DFT results

Measurements on unstrained LaScO3 (Pnma) find a band gap of 6.0 eV (onset of optical conductivity). orthorhombic LaScO₃ (+2.4% uniaxial strain along [010], other dimensions held) was studied in GW (G0W0 from r2SCAN), where its computed band gap Eg equals 6.5 eV.
Within PBEsol, ordered AlP₀.₂₅As₀.₅Sb₀.₂₅ [P4̄2m, No. 111] is found to have a formation enthalpy of -0.4 eV atom⁻¹.
Within TM, Al₆PAs₅ [P4̄m2, No. 115] is found to have a directional harmonic mean hole mass ⟨1/mh*⟩⁻¹ of 0.287 m_e.
ordered Mg₀.₇₅Cd₀.₂₅O [Cmmm, No. 65] was studied in PBEsol, where its electron effective mass equals 0.27 m_e.
H₄SnNCl₃ [R3, No. 146] was studied in LDA (remark: without LO-TO splitting), where its ω_max(Γ) equals 3264 1/cm.
Within HSE06, Ba₂AuSb [Fm3̄m, No. 225] (+4.5% biaxial strain in the (001) plane, other dimensions held) is found to have a computed Eg (direct) of 1.381 eV.
CsBiO₂ [C2/c, No. 15] was studied in r²SCAN, where its cell volume per atom equals 25 A^3/atom.
Within r²SCAN, Sr₃Al₂As₄ [C2/c, No. 15] is found to have a static dielectric constant ε0 of 16.